First-principles data

LaSO (Cmce), +1.5% uniaxial strain along [100], other dimensions held by MACE-MPA-0 (machine-learned potential) -> lowest optical phonon at the zone centre (negative if imaginary) 102.6 cm⁻¹
MgZnHfSnO6 (R3, No. 146), uniaxial [0001] strain of +2.4%, laterally clamped by DFT (PBEsol) -> energy relative to the unstrained cell 4.747 meV/atom, uniaxial stress, positive in tension 5.911 GPa
InGaAl2Sb4 (Pmm2), at 3 GPa by r²SCAN+D4 -> hole mass (harmonic mean over directions) 0.158 m_e
GaP (R-3m), -2.4% biaxial strain in the (10-10) plane by GW (G0W0 from PBEsol) -> calculated smallest direct gap 1.552 eV; vs expt.: unstrained GaP (F-43m): smallest direct gap = 2.74 eV (approximate)
LiPF6 (R-3, No. 148), biaxially strained by +2% in the (0001) plane by HSE06@PBE -> calculated band gap 9.98 eV
KAgCl2 (P-3m1) by DFT (PBEsol) -> elastic constant C13 25.07 GPa, elastic constant C33 59.50 GPa, elastic constant C44 6.88 GPa, Poisson's ratio (Hill average) 0.412, longitudinal speed of sound in a polycrystal 3.382 km/s, transverse speed of sound in a polycrystal 1.311 km/s
ordered Al1.5Ga0.5O3 (Cm, No. 8), biaxially strained by -4.5% in the (010) plane, cell otherwise fixed by DFT (PBEsol) -> mean distance to the nearest neighbour 1.753 Å, shortest distance from Ga to its first shell of neighbours 1.877 Å, longest distance from Ga to its first shell of neighbours 2.004 Å
Sn2TiS3Se3, isolated sheet by hybrid DFT (HSE06) (remark: doubtful) -> ionization energy 6.39 eV
Cu3Au-type VPt3 by DFT (PBE) -> lattice constant a 3.917 Å, density 17.58 g/cm³, mean distance to the nearest neighbour 2.770 Å, shortest distance from Pt to its first shell of neighbours 2.770 Å, longest distance from Pt to its first shell of neighbours 2.770 Å; vs expt.: a = 3.87 Å (diffraction)
ordered Na0.5Li0.5CuSe (P4mm, No. 99), uniaxial [001] strain of +3%, laterally clamped by DFT (PBEsol) -> calculated band gap 0.24 eV
Ca3LaSi8 (P-4m2), on the lattice of Ca3LaGe8 by DFT (r2SCAN) -> mean distance to the nearest neighbour 2.642 Å, mean distance from the Si site to its 3 nearest neighbours 2.467 Å
WHfSTe3, isolated sheet by DFT (PBEsol) -> mean distance to the nearest neighbour 2.593 Å, height between the outermost atoms 3.840 Å, lattice constant a 3.487 Å, lattice constant b 6.239 Å, mean distance from the Hf site to its 6 nearest neighbours 2.746 Å
SnSiS2F2 (Pmn21) by rev-vdW-DF2 -> calculated smallest direct gap 1.744 eV
1T-NiTe2 (P-3m1, No. 164), biaxially strained by +1.5% in the (10-10) plane, cell otherwise fixed by PBE+D3(BJ) -> mean distance to the nearest neighbour 2.586 Å, shortest distance from Te to its first shell of neighbours 2.586 Å, longest distance from Te to its first shell of neighbours 2.591 Å
ZrMoN2 (P-6m2) by r²SCAN+SOC -> density of states within about 0.2 eV of the Fermi level 0.356 states/eV per atom, mean Fermi velocity 2.555 10⁵ m/s
Au4PbP10 (R3m, No. 160) by DFT-LDA (remark: doubtful: the gap is so narrow that the bands may be crossed or inverted) -> calculated smallest direct gap 0.888 eV
Ag3In3BiSb (Pm) by PET-MAD-S 1.6 (machine-learned potential) -> bulk modulus 51 GPa
ordered AlP0.5As0.5 (P-4m2, No. 115) by DFT (PBE) -> lowest optical phonon at the zone centre (negative if imaginary) 123.0 cm⁻¹
MgAl (P4/mmm, No. 123) by DFT-LDA (remark: doubtful: it includes the strain energy of another functional's geometry) -> energy relative to the R-3m order -33.19 meV/atom
PtCrO2 (C2/m, No. 12), -1.5% strain applied along the [001] axis by DFT (PBE) -> net moment 0.00 μB/atom
1T-PtTe2 by DFT-LDA -> resistivity times mean free path, ρλ (along c) 16.82 10⁻¹⁶ Ω m²
1T-TiS2, biaxially strained by +2% in the (0001) plane by rev-vdW-DF2 -> lowest optical phonon at the zone centre (negative if imaginary) 130.8 cm⁻¹
MgGeC2N4 (C2/m, No. 12) by PET-OMAD-S (machine-learned potential) -> shear modulus (Hill average) 36.10 GPa, Young's modulus (Hill average) 96.14 GPa
Ni3Te2 (P21/m, No. 11), biaxially strained by +1% in the (001) plane, cell otherwise fixed by PET-MAD-S 1.6 (machine-learned potential) -> energy relative to the unstrained cell 1.881 meV/atom, mean in-plane stress, positive in tension 1.682 GPa